Sr3La4O9 (strontium lanthanum oxide) in R3 / HSE06 / cell volume per atom 18.5 Å³/atom
chalcopyrite ZnSiP2 in I-42d / HSE06 / calculated energy band gap 1.96 eV [measured: band gap = 2.13 eV (chalcopyrite, 300 K, pseudodirect, undoped)]
B1 YSb(100) surface / r²SCAN+rVV10 / γ_surf 0.74 J m⁻²
RbBiCdTe3 (rubidium bismuth cadmium telluride) in Cmcm / r²SCAN+rVV10 / minimum swap energy ΔE_swap over pairs of unlike atoms 1.17 eV
CsSn4O8 (cesium tin oxide) in I4/m / r2SCAN (remark: the crystal is unstable) / reaction energy for O2 evolution 3.66 eV per molecule
AcC2 in I4/mmm, (110) surface / r²SCAN+rVV10 / γ_surf 0.79 J m⁻²
ZnAl4S7 in Pmn21 / r²SCAN+rVV10 / magnetic moment per atom 0.00 μB/atom
C15 YFe2 / r2SCAN / calculated density 6.68 g/cm^3 / formation energy ΔEcp relative to the most competing phases 56 meV per atom / cohesive energy Ec 4.44 eV per atom / total DOS at the Fermi energy 1.14 per eV per atom
Ag2CdSnS4 in I-42m / HSE06 / calculated energy band gap 1.30 eV
K3ScSb2 (potassium scandium antimonide) in Ibam / r²SCAN+rVV10 / magnetic moment per atom 0.00 μB/atom
half-Heusler LiMgSb / r²SCAN+rVV10 / calculated density 3.52 g/cm^3 / formation energy ΔEcp relative to the most competing phases -87 meV per atom / cohesive energy Ec 2.76 eV per atom
V6CoIr in Pm-3 / r2SCAN / shear modulus 122 GPa / tensile modulus 312 GPa
LaNi2In2 intermetallic in C2/m / r²SCAN+rVV10 / shear modulus 33 GPa / tensile modulus 88 GPa
Ca2Cu2Zn15 in R-3m / r²SCAN+rVV10 / cell volume per atom 15.3 Å³/atom
Li7W5O16 in P-1 / r²SCAN+U / largest atom-resolved magnetic moment 0.90 μ_B / saturation magnetization 0.11 T
antiferrodistortive SrTiO3 / r2SCAN / bulk modulus 187 GPa [measured: SrTiO3 (Pm-3m): bulk modulus = 179 GPa]
AgInS2 in Pna21, (110) surface / r²SCAN+rVV10 (remark: may be polar) / γ_surf 0.58 J m⁻²
Y2Bi2O7 (yttrium bismuth oxide) in P2_1, neutral oxygen vacancy, O-rich / r2SCAN / formation energy E_f 0.84 eV
Sc8CS4 in R-3m / r2SCAN / bulk modulus 86 GPa
SrRh2P2 (strontium rhodium phosphide) in I4/mmm, (103) slab / r2SCAN / γ_surf 0.80 J m⁻²
ZnBe3Te4 (zinc beryllium telluride) in P-43m, antimony dopant on a zinc site / the study of a defect in HSE06 (with r²SCAN's lattice and size correction) / HSE06 donor ionization energy 1.14 eV / acceptor transition level of the defect above the valence band maximum (HSE06) 2.05 eV / HSE06 energy separation between the deepest defect level and the nearest band edge 1.14 eV
Pt5AgSi (platinum silver silicide) in P4/mmm, (111) slab / r2SCAN / γ_surf 1.58 J m⁻²
SrAs2O6 in P-31m / r2SCAN / calculated density 4.93 g/cm^3 / formation energy ΔEcp relative to the most competing phases -93 meV per atom / cohesive energy Ec 4.66 eV per atom
YCu2Ge2 in I4/mmm, (104) surface / r2SCAN / γ_surf 1.17 J m⁻²
CsLaZnTe3 (cesium lanthanum zinc telluride) in Cmcm / HSEsol / cell volume per atom 38.1 Å³/atom [measured: volume = 37.97 Å³/atom (153 K, diffraction)]
Sr3AlO (strontium aluminum oxide) in Pm-3m / r2SCAN / cell volume per atom 27.6 Å³/atom
ordered Mg0.25Hg0.5Cd0.25S in I-42m, silver interstitial / a hydrogen-like model (on r²SCAN+rVV10's band mass) (remark: a hydrogen-like estimate) / donor ionization energy 0.01 eV / ionisation energy of the defect's deepest level with respect to the closer band edge 0.01 eV
SrAg2 in Imma / r²SCAN+rVV10 / calculated density 6.73 g/cm^3 / formation energy ΔEcp relative to the most competing phases -46 meV per atom / cohesive energy Ec 3.02 eV per atom / total DOS at the Fermi energy 0.34 per eV per atom
Mg3V2O8 (magnesium vanadium oxide) in Cmce / r²SCAN+rVV10 / αV/3 at 300 K (r2SCAN, full QHA) 8.3 ppm/°C / percentage of the positive CTE contribution offset by negative-Grüneisen modes at 300 K (r2SCAN) 1 %
Mg3Pd4Si (magnesium palladium silicide) in P4/mmm / r²SCAN+rVV10 / bulk modulus 118 GPa
Na24Er7BiBr48 (sodium erbium bismuth bromide) in P-1 / HSE06 (remark: 4f levels left out) / calculated energy gap including spin-orbit interaction 3.60 eV
TiWRe2 intermetallic in Fm-3m / LDA / calculated density 17.16 g/cm^3 / formation energy ΔEcp relative to the most competing phases -55 meV per atom / total DOS at the Fermi energy 0.31 per eV per atom